Pt3Te4S2 (space group R3) by DFT-PBE (remark: doubtful: it includes the strain energy of another functional's geometry) → enthalpy of formation -0.28 eV per atom
ZrO2 (space group Pca21), (010) surface, 5.1 Å film by DFT (r2SCAN) → calculated Eg (direct) 3.926 eV; vs experiment: bulk ZrO2 (monoclinic, P21/c): smallest direct gap 5.3 eV (electron energy loss spectroscopy)
hafnia, (001) slab, thickness ~8 Å, Se replacing the outermost O atoms by hybrid DFT (HSE06) → calculated Eg (direct) 2.132 eV
ordered Ga0.125Al0.875As0.5Sb0.5 (space group P1), neutral arsenic-on-antimony antisite defect (AsSb) (site 2 of 4), periodic cell with 32 atoms by DFT (r2SCAN) → average outward breathing displacement of the defect's nearest neighbours -0.130 angstrom, maximum displacement of a host atom from its unrelaxed position 0.134 angstrom